## Zn5Ni2Ca (Immm)
r²SCAN results
resistivity times mean free path along worst axis: 12.6 ×10⁻¹⁶ Ω m²

## Ga3Sr (P6_3/mmc)
r²SCAN results
plasma frequency: 5.08 eV
rms Fermi velocity: 6.79 ×10⁵ m/s
resistivity times mean free path: 13.9 ×10⁻¹⁶ Ω m²
lowest plasma frequency: 3.66 eV
highest plasma frequency: 7.11 eV
resistivity times mean free path along best axis: 8.00 ×10⁻¹⁶ Ω m²

## Sr3Si8P14 (P2_1/c)
r²SCAN results
energy above hull: 0.0 meV/atom
cohesive energy: 4.12 eV/atom
density: 2.83 g/cm³

## CrAsTe (Pca2_1)
r²SCAN results
other spins edge below the valence band top: 0.16 eV
other spins edge above the conduction band bottom: 0.54 eV

## RuNi3La2 (R-3m)
r²SCAN results
wavelength (dip in reflectance): 520 nm
reflectance (dip in reflectance): 53 %

## Y6P5Te (C2/m)
r²SCAN results
interband ε2 (3 eV): 9.1
interband ε2 (5 eV): 8.8

## SrCu2Si (Cmcm)
r²SCAN results
unscreened plasma energy of free electrons: 5.08 eV
least unscreened plasma energy over polarisations: 4.47 eV
lowest plasmon: 12.71 eV
plasmonic quality −ε1/ε2 at 633 nm: 0.29
sunlight absorbed by an opaque piece: 41 %
daylight through a 10 nm film: 41 %

## CuHgSe2O6 (P2_1/c)
r²SCAN results
volume: 15 Å³/atom
experiment: volume 14.51 Å³/atom (293 K, diffraction)

## Ag3NSeO3 (R3c)
r²SCAN with spin–orbit coupling results
r2SCAN gap with the coupling: 0.92 eV

## IrMgBaSi (P4/nmm)
r²SCAN results
mean Bader charge (Ba): 1.20 e
mean Bader charge (Mg): -0.32 e
mean Bader charge (Ir): -1.51 e
mean Bader charge (Si): 0.63 e

## Ga2IrSc8 (C2/m), 193Ir Mössbauer spectrum
r²SCAN results
isomer shift against Ir metal (Ir): 2.23 mm/s

## Ga4Sr (I4/mmm)
r²SCAN results
interband ε2 (0.5 eV): 42
interband ε2 (0.75 eV): 30
interband ε2 (1 eV): 18
interband ε2 (1.25 eV): 16
interband ε2 (1.5 eV): 22
interband ε2 (2 eV): 27